Formula & Symmetry & System & Method & Mean atomic volume [Å3/atom] & experiment \\
\hline
cubic MgO & Fm-3m, cubic & (111) in-plane biaxial strain of -3.6% & WC & 8.8 & unstrained MgO (Fm-3m): volume 9.35 Å³/atom (300 K, diffraction) \\
Ta7W & Im-3m & - & PBEsol & 17.3 & - \\